Computed values

When Sb (P6/mmm, No. 191) (under 1 GPa) is calculated with CHGNet 0.3.0 (machine-learned potential), the V/N is 29.1 A^3/atom. In the lab, Sb (R-3m) at ambient pressure shows a volume of 30.14 Å³/atom (diffraction). When Sn1 Te4 Zr1 (P-3m1, No. 164) is calculated with r2SCAN+D3(BJ), the V/N is 31.9 A^3/atom. When Ba2GaFeO4F2 (I4/mmm) is calculated with r2SCAN, the V/N is 13.1 A^3/atom. When Al1 Nb1 (Cmmm, No. 65) is calculated with PBEsol, the V/N is 16.5 A^3/atom. When As1 B1 Mn1 Ni1 (Pm, No. 6) (under 6 GPa) is calculated with MACE-MPA-0 (machine-learned potential), the V/N is 11.2 A^3/atom. When Zn2SSe (Cm) is calculated with PBEsol, the V/N is 20.8 A^3/atom. We ran PBE+D3(BJ) on zinc-blende InP (F-43m) and found that its V/N is 25.6 A^3/atom. Measurements on it find a volume of 25.41 Å³/atom (diffraction). When Si5GeN8 (Pm) (-1.2% uniaxial strain along [010]) is calculated with GFN1-xTB (tight binding), the V/N is 11.5 A^3/atom. When In4 S3 Se3 (P2/m, No. 10) is calculated with SevenNet-0+D3(BJ) (machine-learned potential), the V/N is 24.0 A^3/atom. We ran PBE on B2 NbRu and found that its V/N is 15.9 A^3/atom. As measured, NbRu (Pm-3m) has a volume of 16.14 Å³/atom (diffraction). We ran PET-OMat-S (machine-learned potential) on Ta2Nb2AsP3 (Pmm2) and found that its V/N is 16.5 A^3/atom. We ran PBEsol on arsenopyrite-type RuSbS and found that its V/N is 18.1 A^3/atom. When Ag2AuSn (Fm-3m) is calculated with PBE, the V/N is 19.7 A^3/atom. We ran PBEsol on tetragonal SrTiO3 (I4/mcm, No. 140) (-1% uniaxial strain parallel to [001]) and found that its V/N is 11.7 A^3/atom. Experiment gives unstrained SrTiO3 (I4/mcm) a volume of 11.84 Å³/atom (diffraction). We ran PBEsol on Cd2 Hg1 Mg2 S5 (R3m, No. 160) and found that its V/N is 24.0 A^3/atom. When C1 Pb9 (I-4, No. 82) is calculated with PBEsol, the V/N is 30.2 A^3/atom.